DFT results

HISS predicts that Ru2AlCu (R-3m) (on the lattice of Ru2NiCu) has a computed bandgap of 0.00 eV.
SCAN gives HgB2C8N8 (P-3m1) (+3% biaxial strain in the (0001) plane) a computed bandgap of 5.16 eV.
HISS gives BaSb2O6 (C2/m) a computed bandgap of 4.91 eV.
HSE06 hybrid DFT predicts that La4Al3GaO12 (P-1) has a computed bandgap of 5.52 eV.
r2SCAN-L gives ZnCdHg2SeTe3 (Pmm2) (remark: doubtful: the gap is so narrow that the bands may be crossed or inverted) a computed bandgap of 0.04 eV.
revPBE0 predicts that KAgO (P4/nmm) has a computed bandgap of 1.94 eV.
GGA-PBEsol predicts that K2O (P4_2/mnm) has a computed bandgap of 0.68 eV.
GW (G₀W₀@LDA) predicts that Na3TeF (Pm-3m) (at 2 GPa) has a computed bandgap of 4.12 eV.
HSE06 hybrid DFT gives Ba6InGaO10 (I-42m) (+3% biaxial strain in the (001) plane) a computed bandgap of 0.00 eV.
GGA-PBEsol gives K3BiSe4 (Cmmm) a computed bandgap of 0.00 eV.
HSE06 hybrid DFT predicts that Hg2Mg3S4Se (R3m) has a computed bandgap of 1.08 eV.
optB86b-vdW predicts that MgPb3Sn2Se6 (P3m1) (+3.6% shear strain between [11-20] and [1-100]) has a computed bandgap of 0.00 eV.
HISS+SOC gives LaNbO4 (I41/a) (-1.5% uniaxial strain along [001]) a computed bandgap of 6.53 eV. Experiment gives unstrained LaNbO4 (monoclinic fergusonite, C2/c) a band gap of 4.35 eV (powder, UV-vis diffuse reflectance).
M05 predicts that In3Ga2Al2Sb7 (R3m) has a computed bandgap of 1.20 eV.
PBEsol+DMFT predicts that ZrCo3B (Pm-3m) has a computed bandgap of 0.00 eV.
B3PW91 predicts that K2PdS2 (Immm) has a computed bandgap of 2.57 eV.
r2SCAN meta-GGA predicts that Zn2SeTe (I-42d) has a computed bandgap of 1.74 eV. As measured, ZnSe0.5Te0.5 (alloy, F-43m) has a band gap of 2.12 eV.
r2SCAN+SOC predicts that MoPt3 (I4/mmm) has a computed bandgap of 0.00 eV.
HSE06 hybrid DFT predicts that CuIn2PSe2 (I-4m2) has a computed bandgap of 0.85 eV.
HISS predicts that Zn3SnS4 (P4/mmm) has a computed bandgap of 0.00 eV.
PBEsol+DMFT gives BaMn2SbAs (I4mm) (remark: not the ground state) a computed bandgap of 0.00 eV.
optB88-vdW gives CsRbS2 (Pmc2_1) a computed bandgap of 1.67 eV.
HSE06 hybrid DFT predicts that SrCa2F6 (P-31m) has a computed bandgap of 8.85 eV.
r2SCAN meta-GGA gives EuRuIrGe2 (F222) a computed bandgap of 0.00 eV.